tetragonal Bi2O6RuSc in P4/mmm, at 8 gigapascals by vdW-DF-C09 → magnetic moment per atom 0.07 μ_B/atom
Ca2TiMnO6 in Fm-3m, on the lattice of Sr2TiMnO6 by PBEsol → magnetic moment per atom 0.30 μ_B/atom
trigonal VFeC in #156, -0.8% uniaxial strain along [0001] by PW91 → magnetic moment per atom 0.38 μ_B/atom
Mn2NiHgAl4 in Pmmm by LDA → magnetic moment per atom 0.58 μ_B/atom
monoclinic NaVAs$_{2}$O$_{7}$ in #5 by PBE+U → magnetic moment per atom 0.18 μ_B/atom
Pb2RuTiO6 in I4/m by r²SCAN → magnetic moment per atom 0.20 μ_B/atom
rhombohedral Na$_{2}$MnNiF$_{6}$ in #148 by r²SCAN → magnetic moment per atom 0.30 μ_B/atom
trigonal TiVI$_{6}$ in #162, -0.5% uniaxial strain along [0001] by PBE+D3(BJ) → magnetic moment per atom 0.32 μ_B/atom
trigonal Fe$_{3}$Mn$_{6}$GeSi$_{2}$ in #164 by PBEsol → magnetic moment per atom 0.54 μ_B/atom
tetragonal Mn$_{3}$SnN in #115 by PBE+U → magnetic moment per atom 0.00 μ_B/atom [measured: Mn3SnN (perovskite, Pm-3m): saturation moment per atom 0.396 μB (ferromagnetic, per Mn atom)]
rhombohedral GdGa$_{2}$AlO$_{6}$ in #146 by r²SCAN+D3(BJ) → magnetic moment per atom 0.70 μ_B/atom
tetragonal Cr$_{3}$Fe$_{3}$Ni$_{2}$C$_{2}$ in #115, -0.8% uniaxial strain along [110] by PBEsol (remark: doubtful) → magnetic moment per atom 0.58 μ_B/atom
tetragonal Mn$_{3}$PtO in #115, +0.8% uniaxial strain along [110] by PBEsol (remark: doubtful: the cells may differ in a second way, such as a distortion that only some of them made, so their differences needn't come from the stated change) → magnetic moment per atom 0.05 μ_B/atom
rhombohedral Cr$_{3}$Co$_{2}$ZnO$_{8}$ in #166 by PBE+U → magnetic moment per atom 0.14 μ_B/atom
RbYCr2O6 in P4/mmm, -3.6% uniaxial strain along [100] by PBE → magnetic moment per atom 0.40 μ_B/atom
orthorhombic NiCrO$_{4}$ (nickel(II) chromate) in #63, -0.5% uniaxial strain along [100] by r²SCAN → magnetic moment per atom 0.33 μ_B/atom
CsCoF3 in C2 by r²SCAN → magnetic moment per atom 0.60 μ_B/atom
ZnMn3O7 in R-3 by PBEsol → magnetic moment per atom 0.82 μ_B/atom
trigonal HfVNbS$_{6}$ in #156, on the lattice of HfZrNbS6 by PBE+D3(BJ) → magnetic moment per atom 0.12 μ_B/atom
orthorhombic ordered CrP$_{0.5}$As$_{0.5}$ in #31, +1% uniaxial strain along [010] by LDA → magnetic moment per atom 0.37 μ_B/atom
Fe2Ni in P-3m1, -1.2% biaxial strain in the (0001) plane by LDA → magnetic moment per atom 1.99 μ_B/atom
tetragonal FeNiB$_{2}$ in #119 by SCAN → magnetic moment per atom 0.38 μ_B/atom
WMo2ReS8 in P3m1 by LDA → magnetic moment per atom 0.00 μ_B/atom
Sr2Co2Zn5F18 in P-1 by PBE+U → magnetic moment per atom 0.00 μ_B/atom
tetragonal FePd$_{3}$Co$_{3}$Al in #115 by optB86b-vdW → magnetic moment per atom 1.00 μ_B/atom
monoclinic CaMn$_{2}$O$_{3}$ in #11 by PBE+U → magnetic moment per atom 0.00 μ_B/atom
cubic perovskite SrCoO3 in Pm-3m, +0.5% biaxial strain in the (001) plane by PBEsol → magnetic moment per atom 0.48 μ_B/atom [measured: SrCoO3 (Pm-3m): net moment 0.5 μB/atom (on a bulk sample)]
CdI2-type ferrous bromide, on the lattice of CoBr2 by rev-vdW-DF2 → magnetic moment per atom 1.33 μ_B/atom [measured: unstrained FeBr2 (P-3m1): saturation moment per atom 1.416 μB (in a saturating field, 4.2 K, magnetization above the metamagnetic transition at 3.15 T)]
triclinic RbCr$_{8}$O$_{16}$ in #2 by PBE+U → magnetic moment per atom 0.68 μ_B/atom
NiMn2Se4 in Fd-3m by LDA (remark: doubtful) → magnetic moment per atom 0.81 μ_B/atom
Sr3Ir2NiO9 in P63/mmc by r²SCAN → magnetic moment per atom 0.00 μ_B/atom
Mn2AuZn in P4/mmm, +3.38% shear strain between [001] and [110] by PBEsol → magnetic moment per atom 0.00 μ_B/atom